Computed values

1. Al5 Ni3 Ru2 [Cmmm, no. 65]: DFT-PBEsol calculated band-gap energy 0.00 eV
2. Al6 Ni1 Ti1 [C2/m, no. 12]: rVV10 (remark: doubtful: it includes the strain energy of another functional's geometry) ΔE_f -0.28 eV/atom
3. Au1 Nb1 Zr2 [P4/mmm, no. 123]: rev-vdW-DF2 calculated band-gap energy 0.00 eV
4. Ba4 Bi1 I5(100) [Immm, no. 71], 7.7 Å slab: DFT-r2SCAN mean NN distance 3.416 angstrom, geometric slab thickness excluding atomic radii 5.496 angstrom, closest atom–atom distance 3.377 angstrom
5. BaAu2VSe4 [I222], (010) surface, 7.8 Å film: DFT-HSE06 (remark: doubtful: this k-mesh is coarse for a metal) IP 6.23 eV
6. Ba2 Cu2 S5 Th1 [C2/m, no. 12], point defect S_Cu^0, 30-site supercell: DFT-HSE06 calculated largest gap near E_F 1.111 eV, calculated ε(lowest unoccupied) − ε(highest occupied) 0.534 eV, net magnetic moment of the simulation cell (spin only) 1 Bohr magnetons, maximum site-projected spin moment 0.220 Bohr magnetons [measured: undoped Ba2 Cu2 S5 Th1 (C2/m): band gap 1.86 eV (single crystal, single-crystal optical measurement)]
7. Al4 In1 Sb5(100) [I-4m2, no. 119], 6.6 Å slab: rev-vdW-DF2 IP 4.94 eV
8. Pt3 V1 [P63/mmc, no. 194]: TM density of electronic states g(E) within roughly 0.2 eV on either side of the Fermi level 0.914 states/eV per atom, spin polarization near the Fermi level 36.31 %, maximum site-projected spin moment 0.913 Bohr magnetons [measured: Pt3 V1 (phase not stated): ordered moment 1 μB (for V, 1.7 K, atomically ordered)]